* Sr₂RuNbO₆ (#123), -0.8% equibiaxial strain in (110): PBE DOS within ~0.2 eV of EF 0.248 states/eV per atom, spin polarisation near the Fermi level -44.23 %, largest atomic spin magnetic moment 0.877 μB, strain energy Es 1.719 meV/atom, mean in-plane stress (negative in compression) -2.516 GPa
* La₂VCo₁₆ (#160): PBE formation energy per atom -0.1 eV per atom
* γ-copper(I) iodide, -2.25% equibiaxial strain in (111): GFN1-xTB (tight binding) computed minimum direct energy gap 2.662 eV [observed: unstrained CuI (F-43m): band gap 2.95 eV]
* rock-salt cadmium selenide: SCAN cell volume per atom 23 A^3/atom [observed: CdSe (P63mc): volume 28.05 Å³/atom (diffraction)]
* Hf₃SnO₈ (#121): PBE formation energy per atom -3.0 eV per atom
* AlTaO₄ (aluminum tantalate) (#12): r2SCAN (remark: doubtful: it includes the strain energy of another functional's geometry) formation energy per atom -3.2 eV per atom
* PtIn2 (Fm-3m): PBEsol compression modulus 110 GPa
* ZnTe (F-43m), +2.4% biaxial strain in the (001) plane, other dimensions held: PBEsol computed band gap 1.0 eV [observed: unstrained ZnTe (F-43m): band gap 2.3 eV (300 K)]